Experimentally, CuInSe2 (I-42d) has a shear modulus of 21.81 GPa (polycrystal, 295 K, from pulse-echo speeds of sound). Experimentally, CuInSe2 (chalcopyrite, I-42d) has a Young's modulus of 68.8 GPa (ultrasound).
Q: What does DFT (r2SCAN) give for CuInSe2 (P-4m2)?
A: The shear modulus (Hill average) is 22.76 GPa, the Young's modulus (Hill average) is 60.78 GPa, the elastic constant C11 is 99.18 GPa, the elastic constant C12 is 34.06 GPa, the elastic constant C13 is 52.21 GPa and the elastic constant C33 is 78.23 GPa.